Calculated properties

When YAlO3 [Pnma] is calculated with a learned potential, Reuss's bound at 300 K, on a structure that the potential relaxed and DFT didn't, the Reuss bulk modulus at 300 K by a learned potential is 206.2 GPa. In the lab, it shows a bulk modulus of 204 GPa (room-temperature measured value quoted from Poirier). We ran a learned potential, Reuss's bound at 300 K, on a structure that the potential relaxed and DFT didn't on Al2LaGe2 [P-3m1] and found that its Reuss bulk modulus at 300 K by a learned potential is 72.1 GPa.